FePt6Pd in Pmm2 / r2SCAN meta-GGA / calculated band gap: 0.00 eV
In7P5As2 in I-4m2, +4.5% biaxial strain in (100), no Poisson relaxation / DFT (PBEsol) / calculated band gap: 0.00 eV
RbCoC4O4 in I-4 / DFT-LDA / calculated band gap: 3.59 eV
CdPt5Pd2 in I4/mmm, +3.6% shear deformation between [001] and [100] / HSE06 hybrid DFT / calculated band gap: 0.00 eV
HgCoC4N4Se4 in I-4, under biaxial strain of -0.8% in the (001) plane / DFT (PBEsol) (remark: doubtful: it relaxed to a cell whose proportions differ from the given one's by over 8%) / calculated band gap: 0.86 eV
NaN3 in C2/m / AM05 / calculated band gap: 3.83 eV
LaAuAg in I4mm / HSE06 hybrid DFT / calculated band gap: 0.00 eV
Fe13CoIr2 in P4/mmm / HSE03 / calculated band gap: 0.00 eV
Ru6PtNi2 in P-3m1, at 1.5 GPa / HISS / calculated band gap: 0.00 eV
Ag3BiO4 in Aem2 / HSE06 hybrid DFT (remark: doubtful) / calculated band gap: 0.34 eV
Ca4Ni4Si3Ge in R3, +4.5% biaxial strain in (0001), no Poisson relaxation / HISS / calculated band gap: 0.00 eV
EuZnSbF in P4/nmm, +1.5% shear deformation between [001] and [100] / r2SCAN meta-GGA / calculated band gap: 0.00 eV
MAX-phase Ti2GaC, under uniaxial strain of -2.4% in the [0001] direction / MS2 / calculated band gap: 0.00 eV
C5H11NO2 in P21/c, at 2 GPa / DD-PBE0 / calculated band gap: 9.74 eV
YOI (yttrium oxyiodide) in R-3m / DD-r2SCANH / calculated band gap: 3.88 eV
TeAsI in P3m1 / rev-vdW-DF2 / calculated band gap: 0.95 eV
AgInTeSe in Pc, P1 order with 50% unlike pairs / optPBE-vdW / calculated band gap: 0.00 eV
VPtS4 in Cm, ferromagnetic alignment / DFT-LDA / calculated band gap: 0.00 eV
Ca2SnSe4 in Cmmm / AM05 / calculated band gap: 0.42 eV
TiMn4In in F-43m / PBEsol+DMFT / calculated band gap: 0.00 eV
Ru3CoCu6Al2 in Cm, uniaxial ε_[010] = +4.5%, ε_⊥ = 0 / HSE06 hybrid DFT / calculated band gap: 0.00 eV
In3GaP4 in R-3m, at 6 GPa / HSE06 hybrid DFT / calculated band gap: 0.00 eV [measured: In0.75Ga0.25P (P63mc): band gap = 1.6 eV (nanostructure, 10 K, photoluminescence assigned to band-to-band emission)]
SrAuGe2 in Cmcm, under biaxial strain of +2% in the (001) plane / BLYP / calculated band gap: 0.00 eV
beta1-trinickel silicide, under biaxial strain of +2% in the (110) plane / DFT (PBEsol) / calculated band gap: 0.00 eV [measured: unstrained Ni3Si (Pm-3m): band gap = 0 eV (metallic, no gap)]